HSE06@PBE predicts that the (001) facet of orthorhombic KNaTe [Pnma] (14.1 Å thin film) has a theoretical band gap of 2.49 eV.

r²SCAN gives Fe3Co2Pt [P4/mmm] a theoretical band gap of 0.00 eV.

HSE06@PBE predicts that rhombohedral K2ZnS2O6 [R-3m] has a theoretical band gap of 5.74 eV.

HSE06@PBE gives the (001) facet of orthorhombic indium(I) iodide [Cmcm] (11.7 Å thin film) a theoretical band gap of 2.32 eV.

When PbSe0.5Te0.5 (alloy, Fm-3m) is measured, the band gap is 0.3 eV (300 K, optical gap). RPBE predicts that rhombohedral ordered PbSe0.5Te0.5 [R-3m] has a theoretical band gap of 0.71 eV.

Measurements on WSSe (P3m1) find an optical gap of 1.89 eV (film, 1 layer, 4 K, reflectance contrast and photoluminescence). HSE06@PBE gives a nanosheet of monoclinic WSSe [Cm] (1 ML) a theoretical band gap of 2.33 eV.

GGA-PBE predicts that tetragonal Cs2InBiBr5Cl [I4mm] has a theoretical band gap of 0.94 eV.

Experiment gives bulk In2O3 (corundum (α), R-3c) an optical gap of 3.7 eV. r²SCAN predicts that the (0001) facet of corundum-type indium oxide (4.8 Å thin film) has a theoretical band gap of 1.66 eV.

Measurements on CsCl (Pm-3m) find a band gap of 8.3 eV. LDA gives rock-salt CsCl [Fm-3m] a theoretical band gap of 4.60 eV.

PBE+D3(BJ) gives trigonal ordered Cd0.5Zn0.5S [P3m1] a theoretical band gap of 1.46 eV.

HSE06@PBE predicts that a nanosheet of trigonal WSTe [P-3m1] (5 layers thick) has a theoretical band gap of 0.71 eV.

As measured, InP (F-43m) has a band gap of 1.35 eV (sphalerite, at Γ). HSE gives indium phosphide a theoretical band gap of 1.26 eV.

HSE03 gives the (010) facet of monoclinic SnGe2Te3 [Cm] (8.5 Å thin film) a theoretical band gap of 0.81 eV.

Experimentally, bulk CoFe (phase not stated) has a band gap of 0 eV (metallic, no gap). WC gives the (100) facet of orthorhombic CoFe [Cmmm] (6.9 Å thin film) a theoretical band gap of 0.00 eV.

PBE0@PBE predicts that a nanosheet of rhombohedral ordered In0.5Ga0.5S [R3m] (4 layers thick) has a theoretical band gap of 2.33 eV.

HSE gives the (11-20) facet of rhombohedral CdInAlO4 [R3m] (5.0 Å thin film) a theoretical band gap of 2.21 eV.